CaZnO₂ (calcium zinc oxide) (space group Pnma, orthorhombic); r²SCAN+rVV10; bulk modulus B 121 GPa
Hf-Zn-Al compound Hf₂ZnAl₃ (space group R3̄m, rhombohedral), (112̄3) surface plane; r2SCAN; γ_surf 1.9 J m-2
MoCoB (molybdenum cobalt boride) (space group Pnma, orthorhombic), compare: mixture; RPBE; V0 (RPBE) 10.39 Å3/atom; E_form (GGA-RPBE) -0.423 eV atom⁻¹; vs experimental value: volume = 10.26 Å³/atom (diffraction)
Sc₂Ir₅BeB₂ (scandium iridium beryllium boride) (space group P4/mbm, tetragonal), (211) surface plane; r2SCAN; γ_surf 2.6 J m-2
Pt₃Si₂ (platinum silicide) (space group Cmcm, orthorhombic); r2SCAN; formation energy per atom -0.7 eV atom⁻¹
Bi₈PtSi₇O₂₈ (space group P1, triclinic); r2SCAN; V/N 14 Å3/atom
brannerite-type magnesium metavanadate; r2SCAN; bulk modulus B 59 GPa
Mg₈MnIn₇F₄₀ (magnesium manganese indium fluoride) (space group C2, monoclinic); r2SCAN; shear modulus of elasticity 39 GPa; tensile modulus 103 GPa
RbCO2N4 (space group C2/c); r²SCAN+rVV10; V/N 14 Å3/atom; vs experimental value: volume = 13.92 Å³/atom (153 K, diffraction)
Cd3ZnTe4 (space group P-43m); HSE06 with spin-orbit coupling where it matters, at 300 K; hole density-of-states effective mass (HSE06) 0.83 m0
BiScO₂ (bismuth scandium oxide) (space group P6₃/mmc, hexagonal), (101̄0) surface plane; r2SCAN; r²SCAN adsorption energy E_ads of molecularly adsorbed H₂ -0.13 eV
tin sesquioxide (space group R3̄, rhombohedral); r²SCAN+rVV10; V/N 17 Å3/atom
ordered Ta₀.₅Nb₀.₅S₂ (space group Pm, monoclinic), (001) surface plane; vdW-DF3-opt2; γ_surf 0.2 J m-2
Cu₈Ga₇MoO₁₆ (copper gallium molybdenum oxide) (space group P1, triclinic); r²SCANh; formation energy per atom -1.3 eV atom⁻¹
Mn-Rh compound MnRh₄ (space group I4/m, tetragonal), (101) surface plane; r2SCAN; γ_surf 2.5 J m-2
Cu₂HgSnTe₄ (copper mercury tin telluride) (space group I4̄, tetragonal), (121) surface plane; r²SCAN+rVV10; γ_surf 0.5 J m-2